How well do first-principles methods describe Na3BP2 (P21/c)?

Volume: calculated: HSE06+D3 21.54 Å³/atom; DFT-r2SCAN 22.81 Å³/atom; r2SCAN+rVV10 22.47 Å³/atom | expt.: 23.12 Å³/atom (diffraction)
Density: calculated: DFT-r2SCAN 1.72 g/cm³; r2SCAN+rVV10 1.75 g/cm³; HSE06+D3 1.82 g/cm³ | expt.: 1.696 g/cm³ (monoclinic, single crystal, X-ray density)